{"formula": "cubic TiCaO3", "sg": "Pm-3m", "xc": "HSE06", "calculated smallest direct gap [eV]": 3.836, "experiment": "TiCaO3 (orthorhombic perovskite, Pnma): smallest direct gap = 3.5 eV (Gamma-Gamma, approximate)"}
{"formula": "indium gallium aluminum phosphide (InGaAl2P4)", "sg": "P-42m", "case": "-2.4% uniaxial deformation along [001]", "xc": "PBE", "energy relative to the unstrained cell [meV/atom]": 2.980, "uniaxial stress, positive in tension [GPa]": -1.733}
{"formula": "monoclinic Lu2O3", "xc": "PW91", "energy relative to the Ia-3 structure [meV/atom]": 43.11}
{"formula": "indium oxide (In2O3)", "sg": "P-3m1", "xc": "PBE", "density [g/cm³]": 7.095, "mean distance to the nearest neighbour [Å]": 2.181, "lattice constant a [Å]": 3.444, "lattice constant c [Å]": 6.325, "mean distance from the In site to its 7 nearest neighbours [Å]": 2.347, "experiment": "In2O3 (D5_3, Ia-3): density = 7.179 g/cm³"}
{"formula": "ScMn6Sn6", "sg": "P6/mmm", "case": "spins alternating (0001) planes", "xc": "optB86b-vdW", "remark": "doubtful: it includes the strain energy of another functional's geometry", "energy relative to the ferromagnetic start [meV per Mn atom]": 57.33}
{"formula": "Bi5AsSe4Te5", "sg": "P3m1", "xc": "HSE06@PBE", "calculated band gap [eV]": 0.40}
{"formula": "tetragonal ZrH2", "case": "pressure: 4 GPa", "xc": "r²SCAN", "volume [Å³ per atom]": 8.9, "experiment": "ZrH2 (I4/mmm) at ambient pressure: volume = 9.25 Å³/atom (diffraction)"}
{"formula": "W2Hf4BN", "sg": "P-3m1", "xc": "PBE", "density [g/cm³]": 14.27, "mean distance to the nearest neighbour [Å]": 2.466, "lattice constant a [Å]": 3.143, "lattice constant c [Å]": 15.06, "mean distance from the W site to its 12 nearest neighbours [Å]": 3.056}